Simulation summary

According to PBE, BaSrRuHfO$_6$ in F-43m has an atomic volume of 14 Å^3/atom.

At the PBE+D3(BJ) level, SnCuO$_2$ in P4mm (external pressure of 4 GPa) shows an atomic volume of 13 Å^3/atom.

At the PBE level, InP (indium(III) phosphide) shows an atomic volume of 27 Å^3/atom. Experiment gives it a volume of 25.03 Å³/atom (diffraction).

According to BLYP, CrAlHfN3 in I4mm has an atomic volume of 10 Å^3/atom.

At the PBEsol level, GeBiSbSe$_4$ in I-4m2 shows an atomic volume of 26 Å^3/atom.

At the PBEsol level, InGaTe2 in Pmn21 shows an atomic volume of 27 Å^3/atom.

According to SCAN, MnFePdNi$_9$ in P4mm has an atomic volume of 11 Å^3/atom.

According to PBEsol, ordered Ga$_{0.5}$Sc$_{0.5}$N in P-6m2 has an atomic volume of 12 Å^3/atom.

According to optB88-vdW, TaVN2 in P4/mmm has an atomic volume of 10 Å^3/atom.

According to PBEsol, MgZn$_5$O$_6$ in R3 (+3% (10-10) biaxial strain) has an atomic volume of 12 Å^3/atom.

According to PET-OMat-S+D3(BJ) (machine-learned potential), RbYOTe in Pmm2 (-2.25% (001) biaxial strain) has an atomic volume of 32 Å^3/atom.

At the PBEsol level, InAlO3 in R32 shows an atomic volume of 11 Å^3/atom.

According to MEAM (force field), Cu$_3$Ni in I4/mmm (uniaxial strain ε = +1% along [100]) has an atomic volume of 12 Å^3/atom.

At the PBEsol level, rutile titania in P4$_2$/mnm (uniaxial strain ε = +2% along [100]) shows an atomic volume of 10 Å^3/atom. As measured, unstrained TiO2 (P42/mnm) has a volume of 10.40 Å³/atom (diffraction).

At the MACE-MPA-0 (machine-learned potential) level, A-type lanthana (uniaxial strain ε = +1.5% along [1-100]) shows an atomic volume of 17 Å^3/atom. Measurements on unstrained La2O3 (Ia-3) find a volume of 18.62 Å³/atom (diffraction).

According to PBE, NbMoO$_5$ in Amm2 has an atomic volume of 14 Å^3/atom.